DFT results

Compound  Symmetry  Method  Remark  V/N [Å3/atom]  observed
LaGa6  P4/nbm, tetragonal  DFT (PBEsol)  -  19.5  -
alpha-MnTe  -  DFT (PBE)  not the ground state  22.9  volume 25.20 Å³/atom (diffraction)
ordered YTa0.5Nb0.5O4  P2, monoclinic  SevenNet-0+D3(BJ) (machine-learned potential)  -  12.4  -
rhombohedral Bi  R-3m  MACE-MPA-0 (machine-learned potential)  -  37.0  volume 35.39 Å³/atom (diffraction)
InAlSbBi  R3m, rhombohedral  SevenNet-0 (machine-learned potential)  -  35.2  -
Cs2AgInCl6 double perovskite  -  PET-OMAD-S (machine-learned potential)  -  28.0  volume 28.68 Å³/atom (213 K, diffraction)
TaNbMoWAs8  Cm  DFT (r2SCAN)  -  17.6  -
In2Ga2Sb3P  R3m  SevenNet-l3i5 (machine-learned potential)  -  30.5  -
L12 PtAu3  Pm-3m  DFT (PBEsol)  -  16.4  -
CoNiSi4  R-3m, rhombohedral  DFT (PBEsol)  -  12.6  -
beta-PtAl  -  MEAM (force field)  -  14.0  -
Ti2CSi  Pmc21, orthorhombic  DFT (r2SCAN)  -  11.8  -
VNiSi  F-43m  PET-OMat-S (machine-learned potential)  -  13.6  -
Rb4HCl3  P4/mmm, tetragonal  PET-MAD-S 1.6 (machine-learned potential)  -  34.8  -
WTiS4  Imma, orthorhombic  r²SCAN+D3(BJ)  -  18.2  -
AgF  I4/mmm, tetragonal  PET-MAD-S 1.6 (machine-learned potential)  -  14.9  AgF (Fm-3m): volume 14.89 Å³/atom (diffraction)
ordered Ta0.5Nb0.5C  P-6m2, hexagonal  DFT (PBE)  -  11.6  -
cubic Rb3Bi  -  PET-MAD-S 1.6 (machine-learned potential)  -  44.9  -
ordered RbAuI1.5Cl1.5  P1, triclinic  DFT (PBEsol)  -  34.4  -
ZrPdTe4  C2/m, monoclinic  DFT (PBEsol)  -  26.3  -
ordered WS1.5Se0.5  C2/m, monoclinic  PBEsol+D3(BJ)  -  17.1  -
hcp Mg  P63/mmc  DFT (LDA)  -  21.6  volume 23.79 Å³/atom (diffraction)
Ta2V3Si  P63/mmc, hexagonal  DFT (PBEsol)  -  14.3  -
CdAs  Pbca, orthorhombic  DFT (PBE)  -  24.6  -
RuAl2  P-3m1  DFT (PBEsol)  -  14.7  -
Ca2WSeO8  I-4, tetragonal  DFT (PBE)  -  13.3  -
ordered Ga0.5Al0.5P  R3m, rhombohedral  GFN1-xTB (tight binding)  -  21.9  -
ordered Ga0.6Al0.4Sb  R3m, rhombohedral  DFT (PBEsol)  -  28.9  -
Hf3ZrCN3  Amm2, orthorhombic  DFT (r2SCAN)  -  11.9  -
Ge2Sc2Se5  P-3m1, trigonal  r²SCAN+rVV10  -  23.4  -
ZnCdTiSnO6  R3, rhombohedral  MACE-MPA-0 (machine-learned potential)  -  12.7  -
Fe2CoNi  Pmmm  PET-OMat-S (machine-learned potential)  -  11.3  -